DFT results

cubic perovskite SnBaO3 / DFT-LDA / E_f: -2.6 eV per atom
VEuO4 (space group I41/amd, No. 141) / GGA-PBE / spin moment at the Eu site: 6.02 Bohr magnetons
trirutile Ta2CoO6 / HSEsol (remark: in its own antiferromagnetic order) / magnetization M: 0.0 μB per atom
wurtzite ZnO (space group P63mc) / r2SCAN+rVV10 / bulk modulus B: 154 GPa [experiment: bulk modulus 139 GPa (wurtzite, low-temperature limit)]
pyrochlore Ti2Y2O7 (space group Fd-3m, No. 227) / PBE0 / elastic modulus C33: 372 GPa / elastic modulus C44: 107 GPa / elastic modulus C66: 107 GPa [experiment: C44 97.18 GPa (single crystal, resonant ultrasound spectroscopy)]
CrSi (space group P213) / GGA-PBEsol / spin moment at the Cr site: 0.00 Bohr magnetons
Ba3Ta2Se9 (space group P21/c) / r2SCAN, corrected for spin-orbit coupling / E_f: -1.5 eV per atom
neighborite (MgNaF3) / r2SCAN+rVV10 / cohesive energy per atom: 4.67 eV per atom
rock-salt CsH (space group Fm-3m) / vdW-DF-cx / unit-cell parameter a: 6.291 Å [experiment: a = 6.38 Å (NaCl type (B1))]
sphalerite-type CdTe, r2SCAN+rVV10 optimized structure / r2SCAN+rVV10 with independent particles and HSE06's gap (remark: at long wavelengths) / index of refraction: 2.68 / optical birefringence: 0.000 [experiment: refractive index 2.74 (single crystal, average index)]
SnGaKSe4 (space group I222, No. 23) / GGA-PBE / calculated E_g^dir: 1.69 eV [experiment: SnGaKSe4 (γ, cubic, Pa-3): band gap 2.1 eV]
normal spinel Al2MgO4 / B3LYP / isotropic shear modulus: 108 GPa / E_iso: 274 GPa / isotropic Poisson ratio ν: 0.265 / elastic modulus C11: 279 GPa / elastic modulus C12: 152 GPa / elastic modulus C13: 152 GPa [experiment: shear modulus 108.5 GPa (cubic), Young's modulus 250 GPa (ceramic), Poisson's ratio 0.268 (cubic, 293 K, polycrystal average from single-crystal data), C11 279 GPa (cubic, single crystal), C12 153 GPa (spinel, single crystal, 298 K)]
green phase CuDy2BaO5 / GGA-PBEsol (remark: in its own antiferromagnetic order; 4f moments left out) / magnetization M: 0.0 μB per atom
rocksalt LiCl (space group Fm-3m, No. 225) / HSE / elastic modulus C33: 55.9 GPa / elastic modulus C44: 26.8 GPa / elastic modulus C66: 26.8 GPa [experiment: C44 24.95 GPa (B1, single crystal, 298 K, adiabatic)]
wakefieldite-(Nd) (VNdO4) / vdW-DF3-opt2 / volume: 14 A^3/atom [experiment: volume 14.39 Å³/atom (diffraction)]
Cu2MgSiS4 (space group Pmn21) / SCAN / calculated bandgap: 2.2 eV [experiment: band gap 3.2 eV (orthorhombic)]
B1 PbTe / r²SCAN / E_f: -0.5 eV per atom [experiment: formation enthalpy -0.366 eV/atom (298 K)]
AgAsSe2 (space group R-3m, No. 166) / SCAN / unit-cell parameter a: 3.885 Å / c: 19.506 Å [experiment: a = 3.915, c = 20.376 Å (diffraction)]
rocksalt BaS (space group Fm-3m, No. 225) / GGA-PBE / ε_s: 15 [experiment: static permittivity 11.3]
huntite-type GdFe3B4O12 / r²SCAN / volume: 10 A^3/atom [experiment: volume 9.87 Å³/atom (297 K, diffraction)]
gamma-Ni2SiO4 / r2SCAN+D4 / spin moment at the Ni site: 1.65 Bohr magnetons [experiment: Ni2SiO4 (Pnma): ordered moment 2.08 μB (for Ni, the larger of two sites' moments, at 2 K, by neutron diffraction, on a powder)]
bütschliite K2CaC2O6 / r2SCAN0 / calculated bandgap: 7.4 eV
kesterite ZnCu2GeS4, at the r2SCAN geometry / B3LYP / calculated bandgap: 2.2 eV [experiment: band gap 2.07 eV (300 K, optical transmission)]
zinc-blende InSb (space group F-43m) / revPBE+D3 / isotropic shear modulus: 19.7 GPa / E_iso: 51.3 GPa / isotropic Poisson ratio ν: 0.300 / elastic modulus C11: 59.5 GPa / elastic modulus C12: 34.3 GPa / elastic modulus C13: 34.3 GPa [experiment: shear modulus 24.2 GPa (zincblende, isotropic polycrystal average), Young's modulus 61.9 GPa (zincblende, isotropic polycrystal average), Poisson's ratio 0.298 (isotropic average of measured elastic constants), C11 67.2 GPa (ZnS type, single crystal, adiabatic), C12 36.7 GPa (zincblende, 298 K)]
Heusler MnRh2Ge (space group Fm-3m, No. 225) / RPBE / spin moment at the Rh site: 0.00 Bohr magnetons / spin moment at the Mn site: 3.66 Bohr magnetons
C15 Zn2Zr (space group Fd-3m, No. 227) / r2SCAN+D4 / volume: 16 A^3/atom [experiment: volume 16.86 Å³/atom (diffraction)]
Heusler GaVNi2 / LAK / spin moment at the Ni site: 0.00 Bohr magnetons / spin moment at the V site: 0.00 Bohr magnetons
NiTa2O6 (space group P42/mnm) / HSE06+D3 (remark: D3 may have made this false; of the electrons alone, at long wavelengths) / index of refraction: 2.19 / optical birefringence: 0.103
cubic TiBaO3 (space group Pm-3m, No. 221) / GGA-PBEsol / bulk modulus B: 180 GPa [experiment: bulk modulus 200 GPa (cubic perovskite)]
CeRu2Si2 (space group I4/mmm) / GGA-PBEsol / E_f: -0.9 eV per atom
ZrSiO4 (space group I41/amd, No. 141) / HSEsol / calculated bandgap: 6.5 eV [experiment: band gap 7.1 eV (estimate from synchrotron-excited luminescence spectra)]
delafossite CuGaO2 (space group R-3m) / r2SCAN0 (remark: the highest polar mode's) / zone-centre transverse optical phonon frequency: 645 cm^-1